Calculated properties

Ag3Pd (Pm-3m), (1 1 1) facet, 4.7 Å film
functional: PBE
average nearest-neighbor distance ⟨d_NN⟩: 2.792 angstrom
extent of the slab's atomic coordinates along the surface normal: 2.419 angstrom
minimum interatomic distance: 2.792 angstrom

Sn2Si2CGe3 (Pm)
functional: LAK
remark: doubtful: it includes the strain energy of another functional's geometry
formation enthalpy: 0.3 eV atom⁻¹

ZrMo2O8 (P-3m1), freestanding sheet, 1 layer
functional: HSE06@PBE
calculated direct gap E_g,dir: 5.192 eV

FePt2Ni (P4/mmm), Pd substituting for Ni, 1 in 8
functional: LDA
remark: not the ground state
N(E) within ~0.4 eV of E_F: 1.028 states/eV per atom
spin polarization around the Fermi energy: -39.26 %
M_tot per cell: 35.99 μB
largest atomic spin magnetic moment: 3.024 μB

GeCr2SiTe6 (R3), freestanding sheet, 1 layer
functional: PBE+D3(BJ)
formation enthalpy: -0.1 eV atom⁻¹

rhombohedral Bi2Se3 (R-3m), As substituting for Se (3-fold site), 16.7% As
functional: PBE+D3(BJ)
unit-cell parameter a: 4.110 angstrom
c-axis length: 28.12 angstrom
average nearest-neighbor distance at the 3-coordinate dopant site: 2.797 angstrom
lattice volume change on a per-atom basis: -2.426 %

WMo3Se2Te6 (Pm)
functional: r²SCAN+rVV10
formation enthalpy: -0.4 eV atom⁻¹

rhombohedral MoS2, freestanding sheet, 3 layers
functional: optB86b-vdW
remark: doubtful
ionisation energy: 5.5 eV
expt.: MoS2 (2H monolayer, P63/mmc): ionisation energy = 6.02 eV (monolayer, UPS)

1T-TiTe2, freestanding sheet, 3 layers
functional: LDA
N(E) within ~0.2 eV of E_F: 0.497 states/eV per atom

Y3Pd4 (R-3), Pd-site Au (Au_Pd) (site 2 of 3), 1 in 16
functional: r²SCAN+rVV10
substitution energy E_sub: 0.2 eV

In2NP (P3m1), (11-20) facet, 7.8 Å film
functional: PBE
surface formation energy: 0.4 J/m^2

Fe3MnPtNi (P4mm)
functional: SevenNet-0 (machine-learned potential)
average volume per atom: 12 A^3/atom

YInN2 (P4/nmm)
functional: HSE06@PBE
calculated direct gap E_g,dir: 1.861 eV

Ga5AlN6 (Cm), neutral vacant N site (Va_N) (site 1 of 6), 36-atom cell
functional: PBE
remark: doubtful: the moment doesn't fit the electron count, so bands are partly filled on this k-mesh
M_tot per cell: 0.576 μB
largest atomic spin magnetic moment: 0.073 μB

rock-salt HfN, (0 0 1) facet, 9.1 Å film
functional: WC
remark: doubtful: it includes the strain energy of another functional's geometry
surface formation energy: 1.8 J/m^2

SnSiO4 (I-4), (1 0 0) facet, 8.0 Å film
functional: LDA
surface formation energy: 0.6 J/m^2

Cs4Cl3Br (Pmmm), Br-site Te (Te_Br), 1 in 4
functional: MACE-MPA-0+D3(BJ) (machine-learned potential)
substitution energy E_sub: 3.5 eV

HfTiC2 (R-3m), neutral interstitial H atom (H_i), 28-atom cell, from the pure elements
functional: MACE-MPA-0 (machine-learned potential)
formation energy: 0.5 eV

FeCo2 (P-3m1), (0001) surface, 6.2 Å film
functional: PW91
magnetization M: 2.0 μ_B/atom

In8TeSSe6 (Cm)
functional: PET-OMAD-S+D3(BJ) (machine-learned potential)
bulk modulus K: 34 GPa

Al3In (I4/mmm)
functional: LDA
average volume per atom: 18 A^3/atom

wurtzite GaN, (10-10) facet, 5.5 Å film
functional: PET-OMAD-S (machine-learned potential)
surface formation energy: 1.6 J/m^2

Ga6P5N (P31m)
functional: PET-OMat-S (machine-learned potential)
aggregate compressional wave velocity V_P: 6.053 km/s
transverse wave speed c_T in a polycrystalline solid: 3.566 km/s
Θ_D (elastic): 440.4 K

TaNb2Se6 (C2/m)
functional: PBE+D3(BJ)
N(E) within ~0.2 eV of E_F: 0.441 states/eV per atom